Calculated properties

Task: estimate the r2SCAN with spin–orbit coupling result for holes in B<sub>2</sub>BiCaGaO<sub>7</sub> (No. 35).
Answer: thermoelectric power at room temperature and a carrier density of 1e+18 cm⁻³ 656 μV K⁻¹, thermoelectric power at room temperature and a carrier density of 1e+19 cm⁻³ 458 μV K⁻¹, thermoelectric power at room temperature and a carrier density of 1e+20 cm⁻³ 264 μV K⁻¹ and thermoelectric power at room temperature and a carrier density of 1e+21 cm⁻³ 96 μV K⁻¹

Q: What does r²SCAN give for orthorhombic perovskite PrRhO3?
A: The c<sub>v</sub> at 298 K is 0.339 kJ/(kg K).

Task: estimate the r²SCAN result for AgBSe<sub>2</sub> (No. 122) (remark: without LO-TO splitting).
Answer: ω<sub>max</sub>(Γ) 578 cm^-1

Task: estimate the r²SCAN result for ThCr2Si2-type Ir<sub>2</sub>Si<sub>2</sub>Tb.
Answer: superconducting critical temperature T<sub>c</sub> at μ* = 0.10 without 4f magnetic moments 0.37 K and superconducting critical temperature T<sub>c</sub> at μ* = 0.16 without 4f magnetic moments 0.00 K

Task: estimate the r2SCAN with spin–orbit coupling result for n-type carriers in O<sub>9</sub>RhV<sub>3</sub> (No. 15) (remark: The undoped crystal's own electrons and holes change the coefficient by 10 μV/K or more up to 10¹⁹ per cm³ at 900 K, and the second set's often at heavier doping and lower temperature too. Those values hang on the gap, and on giving electrons and holes the same relaxation time. r2SCAN usually makes a gap too narrow. HSE06 gives these bands a gap of 2.19 eV).
Answer: thermoelectric power at 900 K and a carrier density of 1e+18 cm⁻³ -462 μV K⁻¹, thermoelectric power at 900 K and a carrier density of 1e+19 cm⁻³ -511 μV K⁻¹, thermoelectric power at 900 K and a carrier density of 1e+20 cm⁻³ -328 μV K⁻¹ and thermoelectric power at 900 K and a carrier density of 1e+21 cm⁻³ -149 μV K⁻¹

Q: What does HSE06 give for S<sub>3</sub>SiSn (No. 14)?
A: The optical permittivity ε<sub>opt</sub> is 6.14, the optical index n is 2.48, the birefringence Δn is 0.285, the optical reflectivity at photon energies below E<sub>g</sub> is 0.181 and the electronic polarizability α<sub>e</sub> is 18.2 Å³ per formula unit.

Q: What does r2SCAN+rVV10 give for rock-salt SrS (Fm-3m) (at 600 K)?
A: The lattice thermal conductivity κ<sub>L</sub> is 6.3 W m⁻¹ K⁻¹, the phonon thermal conductivity of the isotopically pure crystal is 6.3 W m⁻¹ K⁻¹, the lattice thermal conductivity including grain-boundary scattering (100 nm grains) is 3.8 W m⁻¹ K⁻¹, the lattice thermal diffusivity α<sub>L</sub> is 4.2 mm²/s, the heat capacity at constant volume (C<sub>v</sub>) is 1.50 MJ/(m³ K) and the specific-heat-weighted anharmonic phonon linewidth in percent of frequency is 2.5.

Q: What does r2SCAN with spin–orbit coupling give for plattnerite (plumbic oxide) (remark: The undoped crystal's own electrons and holes change the coefficient by 10 μV/K or more up to 10²⁰ per cm³ at 300 K, up to 10²¹ at 600 K and up to 10²¹ at 900 K, and the second set's often at heavier doping and lower temperature too. Those values, of which some even have their sign reversed, hang on the overlap, and on giving electrons and holes the same relaxation time. r2SCAN can close a real gap)?
A: The undoped a-axis Seebeck coefficient at room temperature is -26 μV K⁻¹, the undoped a-axis Seebeck coefficient at 600 K is -13 μV K⁻¹, the undoped a-axis Seebeck coefficient at 900 K is -10 μV K⁻¹, the Seebeck coefficient along c at zero doping and T = 300 K is -22 μV K⁻¹, the Seebeck coefficient along c at zero doping and T = 600 K is -33 μV K⁻¹ and the Seebeck coefficient along c at zero doping and T = 900 K is -35 μV K⁻¹.

Task: estimate the r²SCAN result for BiTi<sub>2</sub> (No. 139).
Answer: elastic compliance sum S<sub>11</sub> + S<sub>12</sub> at 0 K 8.91 1/TPa, s<sub>13</sub>(0 K) -3.34 1/TPa and s<sub>33</sub>(0 K) 9.49 1/TPa

Q: What does r²SCAN give for BaIn4 (I4/mmm)?
A: The SC transition temperature (mu star = 0.10) is 0.00 K and the SC transition temperature (mu star = 0.16) is 0.00 K.

Task: estimate the r2SCAN with spin–orbit coupling result for holes in CdSeTeZn (No. 9).
Answer: maximum S²σ/τ at room temperature 5.7 ×10¹⁰ W/(m K² s), maximum S²σ/τ at 600 K 18 ×10¹⁰ W/(m K² s) and maximum S²σ/τ at 900 K 34 ×10¹⁰ W/(m K² s)

Q: What does r2SCAN+rVV10 give for potassium trithiotellurite (No. 14) (300 K)?
A: The lattice thermal conductivity along the a axis is 1.1 W m⁻¹ K⁻¹, the b-axis lattice thermal conductivity is 0.59 W m⁻¹ K⁻¹ and the κ<sub>L</sub>,c is 0.84 W m⁻¹ K⁻¹.

Q: What does r2SCAN+U give for BiInMnO<sub>6</sub> (No. 163) (300 K)?
A: The a-axis lattice thermal conductivity of a single 100 nm grain is 5.5 W m⁻¹ K⁻¹, the κ<sub>L</sub> along b in a single 100 nm grain is 5.5 W m⁻¹ K⁻¹ and the κ<sub>L</sub> along c in a single 100 nm grain is 5.9 W m⁻¹ K⁻¹.

Q: What does r2SCAN and r2SCAN+rVV10 give for PbSe3 (P21/m)?
A: The max. polar LO freq. is 351 cm^-1.

Task: estimate the r²SCAN result for antiferrodistortive strontium titanium oxide.
Answer: cell volume per atom 11.9 Å³/atom
Experimentally, SrTiO3 (I4/mcm) has a volume of 11.84 Å³/atom (diffraction).

Q: What does r²SCAN give for GeIrS (No. 14) (600 K)?
A: The phonon frequency below which 50% of the heat is carried is 70 cm^-1 and the phonon frequency below which 90% of the heat is carried is 119 cm^-1.